## Al4Se3S (P3m1)
r2SCAN+D3(BJ) results
remark: without LO-TO splitting
highest-frequency Γ mode without LO–TO splitting: 475 cm-1

## Mg2ZrGeO6 (R3)
MACE-MPA-0 (machine-learned potential) results
remark: without LO-TO splitting
highest-frequency Γ mode without LO–TO splitting: 653 cm-1

## CuPt-ordered In2PAs, +1% uniaxial deformation along [0001], cell otherwise fixed
PBE+D3(BJ) results
remark: without LO-TO splitting
highest-frequency Γ mode without LO–TO splitting: 298 cm-1

## Sr2ZnN2 (I4/mmm), -2% biaxial strain in the (100) plane
GGA-PBEsol results
remark: without LO-TO splitting
highest-frequency Γ mode without LO–TO splitting: 693 cm-1

## CdI2-type magnesium iodide, (0001) biaxial strain, ε = +0.8%
rVV10 results
remark: without LO-TO splitting
highest-frequency Γ mode without LO–TO splitting: 243 cm-1

## ZnO (F-43m), -1.5% biaxial strain in the (111) plane
DFT-LDA results
remark: without LO-TO splitting
highest-frequency Γ mode without LO–TO splitting: 422 cm-1
experimental value: ZnO (P63mc): highest zone-centre phonon = 552 cm⁻¹ (the silent B1 mode, at 10 K, by inelastic neutron scattering, on a single crystal)

## B2 AuZn (Pm-3m), -2% biaxial strain in the (001) plane
PET-MAD-S 1.6 (machine-learned potential) results
remark: without LO-TO splitting
highest-frequency Γ mode without LO–TO splitting: 140 cm-1

## Mg2Bi (I4/mmm)
SevenNet-l3i5 (machine-learned potential) results
remark: without LO-TO splitting
highest-frequency Γ mode without LO–TO splitting: 220 cm-1

## Fe4Co3Mn (Im-3m)
GGA-PBEsol results
remark: without LO-TO splitting
highest-frequency Γ mode without LO–TO splitting: 327 cm-1

## 8H-silicon carbide, (0001) biaxial strain, ε = +2%
GGA-PBEsol results
remark: without LO-TO splitting
highest-frequency Γ mode without LO–TO splitting: 924 cm-1
experimental value: unstrained SiC (3C (zinc blende), F-43m): highest zone-centre phonon = 797.5 cm⁻¹ (292 K, FTIR reflectance)

## InGaP2 (P3m1)
r²SCAN results
remark: without LO-TO splitting
highest-frequency Γ mode without LO–TO splitting: 359 cm-1
experimental value: InGaP2 (alloy, F-43m): highest zone-centre phonon = 372 cm⁻¹ (infrared transmission)

## lead(II) fluoride (Fm-3m)
DFT-LDA results
remark: without LO-TO splitting
highest-frequency Γ mode without LO–TO splitting: 261 cm-1
experimental value: highest zone-centre phonon = 257 cm⁻¹ (300 K, Raman scattering)

## NbW2Si6 (C222)
MACE-MPA-0 (machine-learned potential) results
remark: without LO-TO splitting
highest-frequency Γ mode without LO–TO splitting: 425 cm-1

## TiSn3O8 (Immm), -4.5% uniaxial deformation along [100]
r²SCAN results
remark: without LO-TO splitting
highest-frequency Γ mode without LO–TO splitting: 784 cm-1

## InAu3Se2 (Pmmm)
PET-OMAD-S (machine-learned potential) results
remark: doubtful: it relaxed to a cell whose proportions differ from the given one's by over 8%; without LO-TO splitting
highest-frequency Γ mode without LO–TO splitting: 212 cm-1

## SrPbPBr, two-dimensional (2D) nanosheet
PBEsol+D3 results
remark: without LO-TO splitting
highest-frequency Γ mode without LO–TO splitting: 283 cm-1

## SnSi2Ge3 (Imm2), +1.2% biaxial strain in the (001) plane
MACE-MPA-0 (machine-learned potential) results
remark: without LO-TO splitting
highest-frequency Γ mode without LO–TO splitting: 288 cm-1

## tetragonal perovskite BTO, 4 GPa
PET-OMAD-S (machine-learned potential) results
remark: without LO-TO splitting
highest-frequency Γ mode without LO–TO splitting: 497 cm-1
experimental value: BaTiO3 (P4mm) at ambient pressure: highest zone-centre phonon = 515 cm⁻¹ (single crystal, Raman)

## Na2Sn2O5 (P4/mmm)
SevenNet-l3i5 (machine-learned potential) results
remark: without LO-TO splitting
highest-frequency Γ mode without LO–TO splitting: 721 cm-1

## Ga4TeSeS2 (P3m1), (0001) biaxial strain, ε = -2%
PBE+D3(BJ) results
remark: without LO-TO splitting
highest-frequency Γ mode without LO–TO splitting: 342 cm-1

## α-quartz silica, ε_biax = -4.5% in the (0001) plane, all other strains zero
GGA-PBEsol results
remark: without LO-TO splitting
highest-frequency Γ mode without LO–TO splitting: 1129 cm-1
experimental value: unstrained SiO2 (P3221): highest zone-centre phonon = 1157 cm⁻¹ (1.5 K, infrared reflectivity fit)

## CdZnSeTe (R3m), +2.4% biaxial strain in the (10-10) plane, other dimensions held
MACE-MPA-0 (machine-learned potential) results
remark: without LO-TO splitting
highest-frequency Γ mode without LO–TO splitting: 148 cm-1

## ZrO2 (P42/nmc), -2.4% biaxial strain in the (001) plane
GGA-PBE results
remark: without LO-TO splitting
highest-frequency Γ mode without LO–TO splitting: 670 cm-1
experimental value: unstrained ZrO2 (tetragonal, P42/nmc): highest zone-centre phonon = 648 cm⁻¹ (powder, Raman spectroscopy)

## calcium sulfate (F-43m)
r²SCAN results
remark: without LO-TO splitting
highest-frequency Γ mode without LO–TO splitting: 1126 cm-1
experimental value: CaSO4 (Cmcm): highest zone-centre phonon = 1160 cm⁻¹ (Raman)

## hafnium nitride (Fm-3m), cell parameters taken from TiN
MACE-MPA-0 (machine-learned potential) results
remark: without LO-TO splitting
highest-frequency Γ mode without LO–TO splitting: 594 cm-1

## Cd2SeTe (R3m)
PBEsol+D3(BJ) results
remark: without LO-TO splitting
highest-frequency Γ mode without LO–TO splitting: 186 cm-1

## SnSi6C7 (R3m)
PET-OMat-S (machine-learned potential) results
remark: without LO-TO splitting
highest-frequency Γ mode without LO–TO splitting: 899 cm-1

## scheelite-type YVO4 (I41/a)
GGA-PBEsol results
remark: without LO-TO splitting
highest-frequency Γ mode without LO–TO splitting: 831 cm-1
experimental value: highest zone-centre phonon = 828 cm⁻¹ (Raman scattering)

## WSSe, sheet, +1.5% biaxial strain in its plane
SCAN results
remark: without LO-TO splitting
highest-frequency Γ mode without LO–TO splitting: 418 cm-1

## wurtzite GaAs (P63mc), +3.6% uniaxial strain along [0001]
AM05 results
remark: without LO-TO splitting
highest-frequency Γ mode without LO–TO splitting: 262 cm-1
experimental value: GaAs (P63mc): highest zone-centre phonon = 267 cm⁻¹ (nanostructure, Raman scattering at room temperature)

## LiGaF4 (P-43m)
PET-MAD-S 1.6 (machine-learned potential) results
remark: without LO-TO splitting
highest-frequency Γ mode without LO–TO splitting: 650 cm-1

## Li6CoSn2 (P-62m)
PET-OMat-S (machine-learned potential) results
remark: without LO-TO splitting
highest-frequency Γ mode without LO–TO splitting: 359 cm-1